Computed values

AM05 gives Cr5Ir (P4/mmm) (-3% biaxial strain in the (001) plane) a calculated band gap of 0.00 eV.

HSE06 gives β-digallium triselenide a volume per atom of 25.3 Å³ per atom. Measurements on Ga2Se3 (Cc) find a volume of 24.56 Å³/atom (diffraction).

vdW-DF2 predicts that hexagonal Ni2SbSn (P-6m2, no. 187) has a calculated band gap of 0.00 eV.

MACE-MPA-0 (machine-learned potential) predicts that monoclinic F5GaMg (C2/c, no. 15) (ε_biax = -3.6% in the (100) plane) has a strain energy Es of 19.39 meV/atom and a mean in-plane stress σ∥ (positive = tensile) of -7.689 GPa.